Task: estimate the PBEsol result for tetragonal LaAgTi2O6 in P4/mmm, No. 123 ((001) biaxial strain, ε = +1.2%).
Answer: volume 11.7 Å³ per atom

Task: estimate the SevenNet-0 (machine-learned potential) result for B2 NiSi in Pm-3m, No. 221 (remark: without LO-TO splitting).
Answer: ω_max(Γ) 272 cm^-1
As measured, NiSi (Pnma) has a highest zone-centre phonon of 398 cm⁻¹ (film, Raman scattering at room temperature).

Q: What does PBE give for cubic TiWCo4 in F-43m, No. 216 ((111) biaxial strain, ε = +0.75%)?
A: The lattice constant a is 6.640 Å, the crystallographic density Dx is 10.61 g/cc, the average nearest-neighbor distance ⟨dNN⟩ is 2.466 Å, the minimum first-shell distance around Ti is 2.735 Å, the distance from titanium to the furthest atom in its first coordination sphere is 2.878 Å and the ε⊥ (normal to the (111) plane) is -0.526 %.

Q: What does PBE give for tetragonal AgGaSeTe in P4/mmm, No. 123?
A: The crystallographic density Dx is 6.880 g/cc, the average nearest-neighbor distance ⟨dNN⟩ is 2.850 Å, the lattice constant a is 4.030 Å, the length of lattice vector c is 5.708 Å and the mean distance between the silver site and the 6 closest atoms is 2.851 Å.

Task: estimate the r2SCAN result for lanarkite-type Pb2MoO5 (remark: without LO-TO splitting).
Answer: ω_max(Γ) 912 cm^-1

Q: What does PBE give for AgCu2Al in R-3m (at 8 GPa)?
A: The lattice constant a is 4.215 Å, the length of lattice vector c is 20.72 Å, the crystallographic density Dx is 8.184 g/cc, the average nearest-neighbor distance ⟨dNN⟩ is 2.509 Å, the minimum first-shell distance around Al is 2.551 Å and the distance from aluminum to the furthest atom in its first coordination sphere is 2.879 Å.

Q: What does PBEsol give for trigonal AlBN2 in P3m1, No. 156 ((0001) biaxial strain, ε = -1%)?
A: The ε⊥ (normal to the (0001) plane) is 0.355 %.

Task: estimate the SevenNet-0 (machine-learned potential) result for LaThW2B8 in Amm2 (-1.5% biaxial strain in the (001) plane).
Answer: volume 11.3 Å³ per atom

Task: estimate the PBE result for rhombohedral CaPbPt3O8 in R3m, No. 160 (+3% uniaxial strain parallel to [11-20]).
Answer: calculated electronic band gap 0.24 eV

Q: What does PBE give for monoclinic ordered Si0.5Ge0.5 in Cm, No. 8 ((001) biaxial strain, ε = +1.6%)?
A: The lattice constant a is 20.54 Å, the lattice parameter b is 4.035 Å, the length of lattice vector c is 6.978 Å, the crystallographic density Dx is 3.689 g/cc, the average nearest-neighbor distance ⟨dNN⟩ is 2.424 Å and the minimum first-shell distance around Si is 2.380 Å.

Q: What does PBEsol0 give for cubic PbHfO3 (P = 4 GPa, initial structure Pm-3m)?
A: The calculated minimum direct band gap is 4.133 eV.
As measured, PbHfO3 (perovskite, Pbam) at ambient pressure has a band gap of 3.4 eV (optical measurement).

Q: What does PBEsol give for Mo?
A: The crystallographic density Dx is 10.38 g/cc and the lattice constant a is 3.132 Å.
In experiments on it, the density is 10.22 g/cm³ (at STP) and a = 3.14 Å.